DFT results

In the lab, HfN (Fm-3m) at ambient pressure shows a volume of 11.53 Å³/atom (diffraction). We ran LAK on hexagonal HfN (space group P6₃/mmc, #194) (at 5 GPa) and found that its mean atomic volume is 11.6 Å³ per atom.
We ran DFT (PBEsol) on Ga2AsSb (space group Pmm2) and found that its mean atomic volume is 20.7 Å³ per atom.
When tetragonal Mo₄W₂TaTi (space group P4/mmm, #123) (+1.5% biaxial strain in the (001) plane) is calculated with PET-OMAD-S (machine-learned potential), the mean atomic volume is 15.9 Å³ per atom.
We ran DFT (PBE) on CdZnS2 (space group P3m1) (+2.4% biaxial strain in the (10-10) plane) and found that its mean atomic volume is 23.7 Å³ per atom.
When rhombohedral ordered Ta₀.₅Nb₀.₅C (space group R3̄m, #166) is calculated with MACE-MPA-0 (machine-learned potential), the mean atomic volume is 11.3 Å³ per atom.
In experiments on unstrained RuTa (P4/mmm), the volume is 15.37 Å³/atom (diffraction). We ran DFT (PBE) on tetragonal RuTa (+1% biaxial strain in the (001) plane) and found that its mean atomic volume is 16.1 Å³ per atom.
When orthorhombic ordered Si₀.₅Ge₀.₅ (space group Imm2, #44) is calculated with DFT (PBE), the mean atomic volume is 21.9 Å³ per atom.
We ran PET-MAD-S 1.6 (machine-learned potential) on CuPt-ordered In₀.₅Ga₀.₅Sb and found that its mean atomic volume is 32.0 Å³ per atom.
When Co4SiGe3 (space group R3) (-1% biaxial strain in the (0001) plane) is calculated with MACE-MPA-0 (machine-learned potential), the mean atomic volume is 11.8 Å³ per atom.
When orthorhombic GaInNAs (space group I2₁2₁2₁, #24) is calculated with PBE+D3(BJ), the mean atomic volume is 19.3 Å³ per atom.
When trigonal HgCdMgTe₃ (space group P3m1, #156) is calculated with PET-MAD-S 1.6 (machine-learned potential), the mean atomic volume is 34.8 Å³ per atom.
We ran rev-vdW-DF2 on trigonal WTaSe₂Te₂ (space group P3m1, #156) (+2% biaxial strain in the (0001) plane) and found that its mean atomic volume is 24.5 Å³ per atom.